Simulation summary

Calculations on La₂PdZnAs₂O₂ [P4̄m2] (biaxially strained by +1.6% in the (110) plane) with DFT-r2SCAN yield an a of 4.114 Å, a lattice constant c of 9.053 Å, a ρ_calc of 6.846 g/cc, a mean distance to the closest neighbouring atom of 2.469 Å, a d_min(As–first shell) of 2.549 Å and a d_max from As to its first coordination shell of 2.549 Å.
With rSCAN, we obtain for VPd₂Pt [P4/mmm] (biaxially strained by -1.6% in the (100) plane) a magnetic moment of 0.34 Bohr magnetons per atom.
Calculations on LiAcPH [P4/nmm] with DFT-HSE06 yield a computed band-gap energy of 1.19 eV.
Calculations on ZnHfN2 [P3m1] (+3% uniaxial strain along [0001]) with PBEsol on HSE06 bands with spin–orbit coupling yield a 300 K electron mobility averaged over x, y and z of 19.30 cm²/Vs, an electron mobility along the stress direction at 300 K of 10.78 cm²/Vs, an average μ_e perpendicular to the stress direction at T = 300 K of 23.55 cm²/Vs, a directionally averaged hole mobility at 300 K of 113.5 cm²/Vs, a 300 K mobility of holes in the loading direction of 52.92 cm²/Vs and a mean hole mobility transverse to the applied stress at 300 K of 143.8 cm²/Vs.
Calculations on CuZr2N [R-3m] with PET-OMat-S (machine-learned potential) yield a C44 of 75.79 GPa, a Poisson's ratio from the Hill-averaged bulk and shear moduli of 0.293, a longitudinal wave speed c_L in a polycrystal of 5.577 km s⁻¹, a v_t (polycrystal) of 3.016 km s⁻¹ and a Θ_D (elastic) of 402.0 K.
With TASK, we obtain for In₂GaN₃ [P3̄m1] a computed band-gap energy of 1.34 eV.
With DFT-HSE06, we obtain for GaAlB2P4 [Amm2] (-3% biaxial strain in the (001) plane) a lowest q = 0 optical phonon frequency ν_opt (minus sign if imaginary) of 105.0 cm-1.
With DFT-PBEsol, we obtain for ordered Mg₀.₈Zn₀.₂S [I4̄m2] a direction-averaged hole mass m_h (harmonic mean) of 0.733 m0, an arithmetic mean of the Voigt and Reuss shear moduli of 20.35 GPa, a VRH-averaged elastic modulus E of 54.98 GPa, a C11 of 96.82 GPa and a C12 of 32.73 GPa.
Calculations on HfZrPtTe₆ [Cm] with r²SCAN+rVV10 yield a heat of formation of -0.76 eV/atom.
Calculations on matlockite-type BaFCl [P4/nmm] (sheared by +1.2% between the [001] and [110] axes) with vdW-DF-cx yield an energy relative to the unstrained structure of 0.192 meV atom⁻¹ and a shear component of the stress tensor of 0.226 GPa.
Calculations on PtCuAl2 [I4/mmm] with DFT-r2SCAN yield a volume of 13.7 Å³ per atom.
With DFT (LDA), we obtain for Sn₂Si₂CGe₃ [Amm2] (-1.5% [001] uniaxial strain) (remark: doubtful: the k-mesh, or the interpolation on it, may be too coarse) a density of states N(E) averaged over approximately E_F ± 0.2 eV of 0.138 states/eV per atom.
With HSE06+D3, we obtain for ScHBrI [P63mc] (on the lattice of YHBrI) a mean distance to the closest neighbouring atom of 2.582 Å and an average Sc-site bond length (3 nearest neighbors) of 2.251 Å.
Calculations on ordered PbS₀.₂₅Te₀.₇₅ [C2/m] (+1.5% [010] uniaxial strain) with DFT-r2SCAN yield a lowest q = 0 optical phonon frequency ν_opt (minus sign if imaginary) of -40.47 cm-1.
With r²SCAN+D3(BJ), we obtain for MgVI3Br [C2/m] a ρ_calc of 4.655 g/cc, a mean distance to the closest neighbouring atom of 2.780 Å, an a of 13.57 Å, a lattice constant b of 8.077 Å, a lattice constant c of 9.633 Å and a conventional-cell β of 133.6 degrees.
Calculations on anatase TiO₂ with rev-vdW-DF2 yield a computed band-gap energy of 2.05 eV. Measurements on it find a band gap of 3.2 eV (anatase).
With B3LYP, we obtain for BeZnSe2 [Pmn21] a computed band-gap energy of 3.84 eV.
With DFT-r2SCAN, we obtain for CrCo₅ [P6̄2m] (remark: doubtful) a heat of formation of 0.11 eV/atom.
With DFT-HSE06, we obtain for Ta4As5P3 [P1] a mixing energy relative to TaP₂ and TaAs₂ in the C2/m structure of 13.68 meV atom⁻¹.
Calculations on Ba₃Sc₂WO₉ [P3̄m1] with DFT-PBEsol yield a direction-averaged hole mass m_h (harmonic mean) of 1.162 m0, an arithmetic mean of the Voigt and Reuss shear moduli of 88.46 GPa, a VRH-averaged elastic modulus E of 220.2 GPa, a C11 of 261.7 GPa and a C12 of 84.98 GPa.
Calculations on MnRhBi [F4̄3m] with r²SCAN+rVV10 yield a magnetic moment of 1.27 Bohr magnetons per atom.
With EAM (force field), we obtain for Ag₃PtCu₂Al₂ [Fmmm] (remark: doubtful: it relaxed to a cell whose proportions differ from the given one's by over 8%) a compression modulus of 127 GPa.
With mBJ, we obtain for CaSnN₂ [I4̄2d] a computed smallest direct gap of 2.623 eV. Experimentally, CaSnN2 (R-3m) has a band gap of 2.3 eV (UV-vis diffuse reflectance).
With MACE-MPA-0+D3(BJ) (machine-learned potential), we obtain for KMg4Sb3 [R-3m] (+2% biaxial strain in the (0001) plane) (remark: without LO-TO splitting) a maximum zone-center phonon frequency (no LO-TO splitting) of 288 cm-1.